Computed values

Task: estimate the r²SCAN+U result for MgCr<sub>2</sub>O<sub>4</sub> (Cmcm).
Answer: largest atomic moment 2.38 μB, magnetisation 0.00 T and lead of parallel spins over the best other order -61 meV per magnetic atom
When MgCr2O4 (I41/amd) is measured, the ordered moment is 1.94 μB (for Cr, neutron diffraction).

Task: estimate the r2SCAN result for ScHfTcPt (F-43m).
Answer: calculated band gap 0.0 eV

Task: estimate the r2SCAN result for BaNdO(BO<sub>3</sub>) (Amm2).
Answer: largest longitudinal piezoelectric stress coefficient 1.09 C/m², largest longitudinal piezoelectric strain coefficient 11.8 pC/N, largest longitudinal piezoelectric voltage coefficient 55.4 mV m/N, largest piezoelectric shear coefficient 19.7 pC/N, hydrostatic piezoelectric coefficient 0.1 pC/N and largest coupling of a longitudinal thickness vibration 3.7 %

Q: What does r²SCAN+U give for CuCrO2 (I41/amd)?
A: The formation energy is -1.5 eV per atom.
In the lab, CuCrO2 (delafossite 3R, R-3m) shows a formation enthalpy of -670.8 kJ/mol (powder, 298 K, third-law analysis of literature emf data with measured heat capacity).

Q: What does r2SCAN give for LiCN (Pnma) (remark: without LO-TO splitting)?
A: The highest zone-center phonon frequency is 2174 cm⁻¹.

Task: estimate the r²SCAN+rVV10 result for BiSbS2I2 (Pmc21).
Answer: formation energy -0.4 eV per atom

Task: estimate the r2SCAN result for CdAlSbTe (P3m1).
Answer: calculated band gap 1.5 eV

Q: What does a calculation of effective masses (r²SCAN on HSE06's structure, without spin-orbit coupling) give for Cu<sub>2</sub>CdO<sub>2</sub> (I4<sub>1</sub>/amd)?
A: The hole mass in the lightest direction is 3.67 mₑ, the hole mass in the heaviest direction is 3.82 mₑ, the holes' distance to the next band at their edge is 0.00 eV, the electrons' least distance to the next band, among the states near their edge is 1.05 eV, the holes' least distance to the next band, among the states near their edge is 0.00 eV and the mean mass of the heavier carrier in r2SCAN is 3.77 mₑ.